Benchmark for Cr2UO6 (P-31m)

Volume. Measurements give 11.07 Å³/atom (diffraction). Calculations give 11.09 Å³/atom with r²SCAN, 11.15 Å³/atom with r2SCAN+U and 11.01 Å³/atom with r2SCAN+rVV10.